First-principles data

Task: estimate the MACE-MPA-0 (machine-learned potential) result for rhombohedral CdInAlO4 in R3m.
Answer: shear modulus (Hill average) 42.13 GPa, Young's modulus (Hill average) 115.1 GPa, elastic constant C11 198.4 GPa, elastic constant C12 103.5 GPa, elastic constant C13 107.8 GPa and elastic constant C33 273.1 GPa

Q: What does MACE-MPA-0 (machine-learned potential) give for monoclinic ordered GaP0.2As0.8 in Cm?
A: The shear modulus (Hill average) is 36.62 GPa, the Young's modulus (Hill average) is 93.33 GPa, the Poisson's ratio (Hill average) is 0.274, the Vickers hardness (empirical estimate) is 5.529 GPa, the longitudinal speed of sound in a polycrystal is 4.905 km/s and the transverse speed of sound in a polycrystal is 2.735 km/s.

Task: estimate the Stillinger-Weber (force field) result for sphalerite (zinc sulfide).
Answer: shear modulus (Hill average) 21.84 GPa, Young's modulus (Hill average) 59.99 GPa, elastic constant C11 104.6 GPa, elastic constant C12 66.18 GPa, elastic constant C44 23.81 GPa and Poisson's ratio (Hill average) 0.373
In the lab, it shows a shear modulus of 31.5 GPa (295 K, Voigt-Reuss-Hill average of measured elastic constants), a Young's modulus of 74.5 GPa (Cleartran), a C11 of 98.1 GPa (zinc blende), a C12 of 65 GPa (cubic, single crystal), a C44 of 46.13 GPa (cubic, single crystal, 298 K, constant E) and a Poisson's ratio of 0.31 (sphalerite, isotropic polycrystal average).

Q: What does PET-OMat-S (machine-learned potential) give for cubic Cr3Te in Fm-3m?
A: The shear modulus (Hill average) is 51.20 GPa, the Young's modulus (Hill average) is 136.5 GPa, the elastic constant C11 is 197.4 GPa, the elastic constant C12 is 105.8 GPa, the elastic constant C44 is 55.14 GPa and the Poisson's ratio (Hill average) is 0.333.

Q: What does MACE-MPA-0 (machine-learned potential) give for Hf3Ti3AuAl2 in Amm2?
A: The shear modulus (Hill average) is 40.75 GPa and the Young's modulus (Hill average) is 110.2 GPa.

Q: What does PBEsol give for cubic zirconium dialuminide (ZrAl2) in Fd-3m (remark: doubtful: differences from other cells or methods may come from unequal k-meshes, smearings or other settings)?
A: The shear modulus (Hill average) is 97.55 GPa, the Young's modulus (Hill average) is 230.4 GPa, the elastic constant C11 is 256.8 GPa, the elastic constant C12 is 52.24 GPa, the elastic constant C44 is 94.54 GPa and the Poisson's ratio (Hill average) is 0.181.

Q: What does PBE give for cubic strontium titanate (SrTiO3) in Pm-3m (lattice parameters set to SrHfO3 values)?
A: The shear modulus (Hill average) is 68.93 GPa, the Young's modulus (Hill average) is 161.9 GPa, the elastic constant C11 is 148.9 GPa, the elastic constant C12 is 49.83 GPa and the elastic constant C44 is 86.00 GPa.
Experiment gives unstrained SrTiO3 (Pm-3m) a shear modulus of 116.8 GPa and a Young's modulus of 285 GPa. Experiment gives unstrained SrTiO3 (cubic perovskite, Pm-3m) a C11 of 316 GPa, a C12 of 102.5 GPa (single crystal, 295 K) and a C44 of 123.5 GPa (single crystal, 295 K).

Q: What does CHGNet 0.3.0 (machine-learned potential) give for B2 CoAl in Pm-3m (on the lattice of CoFe)?
A: The shear modulus (Hill average) is 64.66 GPa, the Young's modulus (Hill average) is 174.4 GPa, the elastic constant C11 is 260.2 GPa, the elastic constant C12 is 158.6 GPa, the elastic constant C44 is 75.98 GPa and the Poisson's ratio (Hill average) is 0.349.
As measured, unstrained CoAl (B2, Pm-3m) has a Young's modulus of 294 GPa.

Q: What does PBE give for orthorhombic silicon carbide (SiC) in Imm2?
A: The shear modulus (Hill average) is 131.2 GPa, the Young's modulus (Hill average) is 317.6 GPa, the Poisson's ratio (Hill average) is 0.211, the longitudinal speed of sound in a polycrystal is 11.12 km/s and the transverse speed of sound in a polycrystal is 6.732 km/s.
In experiments on SiC (P63mc), the longitudinal speed of sound is 12.03 km/s (ceramic, pressureless sintered Regular Hexoloy, residual porosity, density 3.152 g/cm3, ultrasonic) and the transverse speed of sound is 7.62 km/s (ceramic, pressureless sintered Regular Hexoloy, residual porosity, density 3.152 g/cm3, ultrasonic). In experiments on SiC (alpha, P63mc), the Poisson's ratio is 0.142 (ceramic, 298 K, sintered, >98 wt% SiC, bulk density 3.14-3.18 g/cm3). In experiments on SiC (hexagonal, P63mc), the Young's modulus is 400 GPa (single crystal, whisker). In experiments on SiC (phase not stated), the shear modulus is 169 GPa (296 K, listed among synthetic fibers).

Q: What does PET-OMat-S (machine-learned potential) give for Fe2PtPd in Pmmm?
A: The shear modulus (Hill average) is 83.38 GPa, the Young's modulus (Hill average) is 213.4 GPa, the Poisson's ratio (Hill average) is 0.280, the longitudinal speed of sound in a polycrystal is 4.699 km/s, the transverse speed of sound in a polycrystal is 2.599 km/s and the elastic Debye temperature is 358.6 K.

Q: What does PET-OMat-S (machine-learned potential) give for tetragonal MnIr6Ni5 in P4/mmm?
A: The shear modulus (Hill average) is 130.0 GPa, the Young's modulus (Hill average) is 332.6 GPa, the elastic constant C11 is 437.8 GPa, the elastic constant C12 is 134.5 GPa, the elastic constant C13 is 197.1 GPa and the elastic constant C33 is 328.9 GPa.

Task: estimate the PET-OMat-S (machine-learned potential) result for tetragonal Ag3AuCl4 in I4/mmm.
Answer: shear modulus (Hill average) 4.96 GPa, Young's modulus (Hill average) 14.25 GPa, elastic constant C11 61.86 GPa, elastic constant C12 56.57 GPa, elastic constant C13 33.21 GPa and elastic constant C33 29.37 GPa

Task: estimate the LDA result for SiGe in P3m1.
Answer: shear modulus (Hill average) 60.28 GPa, Young's modulus (Hill average) 146.5 GPa, elastic constant C11 176.3 GPa, elastic constant C12 48.93 GPa and elastic constant C13 29.41 GPa

Task: estimate the SevenNet-0 (machine-learned potential) result for hexagonal Pt2NiCu in P-6m2.
Answer: shear modulus (Hill average) 54.55 GPa, Young's modulus (Hill average) 152.0 GPa, elastic constant C11 336.0 GPa, elastic constant C12 232.3 GPa, elastic constant C13 177.3 GPa and elastic constant C33 309.1 GPa

Q: What does GFN1-xTB (tight binding) give for tetragonal ordered In0.25Ga0.75As in P-4m2?
A: The shear modulus (Hill average) is 23.43 GPa, the Young's modulus (Hill average) is 62.23 GPa, the elastic constant C11 is 97.59 GPa, the elastic constant C12 is 34.91 GPa, the elastic constant C13 is 48.69 GPa and the elastic constant C33 is 83.74 GPa.

Task: estimate the MEAM (force field) result for cubic manganese (Mn) in Im-3m.
Answer: shear modulus (Hill average) 39.73 GPa, Young's modulus (Hill average) 108.7 GPa, elastic constant C11 153.6 GPa, elastic constant C12 127.9 GPa, elastic constant C44 80.75 GPa and Poisson's ratio (Hill average) 0.367
Measurements on Mn (I-43m) find a shear modulus of 80 GPa and a Poisson's ratio of 0.24 (polycrystal, derived from measured elastic moduli). Measurements on Mn (cubic) find a Young's modulus of 198 GPa.

Task: estimate the PET-MAD-S 1.6 (machine-learned potential) result for Ca4PNbS8 in C2/m.
Answer: shear modulus (Hill average) 27.27 GPa and Young's modulus (Hill average) 70.51 GPa

Task: estimate the MACE-MPA-0+D3(BJ) (machine-learned potential) result for monoclinic HfTiSn2S8 in C2/m.
Answer: shear modulus (Hill average) 29.07 GPa, Young's modulus (Hill average) 74.82 GPa, Poisson's ratio (Hill average) 0.287, longitudinal speed of sound in a polycrystal 4.622 km/s, transverse speed of sound in a polycrystal 2.527 km/s and elastic Debye temperature 299.9 K

Q: What does PET-OMat-S (machine-learned potential) give for NiSe in P42/mmc?
A: The shear modulus (Hill average) is 16.91 GPa, the Young's modulus (Hill average) is 47.49 GPa, the elastic constant C11 is 122.0 GPa, the elastic constant C12 is 28.99 GPa, the elastic constant C13 is 81.65 GPa and the elastic constant C33 is 184.5 GPa.

Q: What does MACE-MPA-0 (machine-learned potential) give for rhombohedral ZnHgSeTe in R3m?
A: The shear modulus (Hill average) is 15.51 GPa, the Young's modulus (Hill average) is 41.29 GPa, the elastic constant C11 is 63.58 GPa, the elastic constant C12 is 29.87 GPa, the elastic constant C13 is 25.30 GPa and the elastic constant C33 is 79.77 GPa.

Q: What does PBE give for CsRbCl2 in P-3m1?
A: The shear modulus (Hill average) is 6.51 GPa, the Young's modulus (Hill average) is 16.69 GPa, the elastic constant C11 is 19.20 GPa, the elastic constant C12 is 9.38 GPa and the elastic constant C13 is 7.58 GPa.

Task: estimate the PBE+D3(BJ) result for trigonal Hf2ZrSSe5 in P3m1.
Answer: shear modulus (Hill average) 26.93 GPa, Young's modulus (Hill average) 65.01 GPa, elastic constant C11 121.8 GPa, elastic constant C12 23.94 GPa and elastic constant C13 8.90 GPa

Q: What does MACE-MPA-0 (machine-learned potential) give for AgZn in P-6m2?
A: The shear modulus (Hill average) is 29.54 GPa, the Young's modulus (Hill average) is 78.96 GPa, the energy relative to the CsCl type structure is 0.77 meV/atom, the Poisson's ratio (Hill average) is 0.336, the longitudinal speed of sound in a polycrystal is 3.704 km/s and the transverse speed of sound in a polycrystal is 1.839 km/s.

Task: estimate the PET-OMAD-S (machine-learned potential) result for Hg3Zn2CdS3Se3 in P31m.
Answer: shear modulus (Hill average) 18.17 GPa, Young's modulus (Hill average) 49.37 GPa, elastic constant C11 83.04 GPa, elastic constant C12 48.91 GPa, elastic constant C13 40.00 GPa and elastic constant C33 101.3 GPa

Task: estimate the GFN1-xTB (tight binding) result for rhombohedral In4NP3 in R3m.
Answer: shear modulus (Hill average) 23.75 GPa, Young's modulus (Hill average) 63.55 GPa, elastic constant C11 102.3 GPa, elastic constant C12 49.11 GPa, elastic constant C13 43.91 GPa and elastic constant C33 109.7 GPa

Q: What does PET-OMat-S (machine-learned potential) give for LaPd2Ge3 in P6/mmm?
A: The shear modulus (Hill average) is 19.44 GPa, the Young's modulus (Hill average) is 54.59 GPa, the elastic constant C11 is 121.5 GPa, the elastic constant C12 is 85.19 GPa, the elastic constant C13 is 71.47 GPa and the elastic constant C33 is 156.9 GPa.

Q: What does PET-MAD-S 1.6 (machine-learned potential) give for trigonal ordered Si1.5Ge0.5C in P3m1?
A: The shear modulus (Hill average) is 80.56 GPa, the Young's modulus (Hill average) is 204.6 GPa, the elastic constant C11 is 238.8 GPa, the elastic constant C12 is 60.58 GPa, the elastic constant C13 is 113.3 GPa and the elastic constant C33 is 313.4 GPa.

Task: estimate the PET-OMat-S (machine-learned potential) result for trigonal YGaAlN3 in P3m1 (remark: doubtful: the cell is unstable against strain in DFT).
Answer: shear modulus (Hill average) 40.88 GPa, Young's modulus (Hill average) 111.5 GPa, elastic constant C11 230.4 GPa, elastic constant C12 85.17 GPa, elastic constant C13 72.16 GPa and elastic constant C33 312.3 GPa

Task: estimate the r2SCAN+D3(BJ) result for wurtzite cadmium selenide.
Answer: shear modulus (Hill average) 14.36 GPa, Young's modulus (Hill average) 39.54 GPa, elastic constant C11 73.79 GPa, elastic constant C12 46.74 GPa and elastic constant C13 39.61 GPa
Experimentally, CdSe (P63mc) has a shear modulus of 15.3 GPa, a Young's modulus of 42.17 GPa (polycrystal, 295 K, from pulse-echo speeds of sound), a C11 of 70.46 GPa (hexagonal, single crystal, 298 K), a C12 of 45.2 GPa (single crystal, 298 K) and a C13 of 39.3 GPa (hexagonal, single crystal, constant electric field).

Q: What does PET-OMat-S (machine-learned potential) give for Au2Ni3Sn2 in C2/m?
A: The shear modulus (Hill average) is 22.90 GPa and the Young's modulus (Hill average) is 63.91 GPa.

Q: What does PET-MAD-S 1.6 (machine-learned potential) give for monoclinic GeSi11 in Cm?
A: The shear modulus (Hill average) is 54.70 GPa, the Young's modulus (Hill average) is 135.3 GPa, the Poisson's ratio (Hill average) is 0.237, the Vickers hardness (empirical estimate) is 8.260 GPa, the longitudinal speed of sound in a polycrystal is 7.821 km/s and the transverse speed of sound in a polycrystal is 4.593 km/s.

Q: What does SevenNet-l3i5 (machine-learned potential) give for rhombohedral lithium indium telluride (LiInTe2) in R-3m?
A: The shear modulus (Hill average) is 12.78 GPa, the Young's modulus (Hill average) is 33.74 GPa, the elastic constant C11 is 52.27 GPa, the elastic constant C12 is 23.92 GPa, the elastic constant C13 is 20.77 GPa and the elastic constant C33 is 46.85 GPa.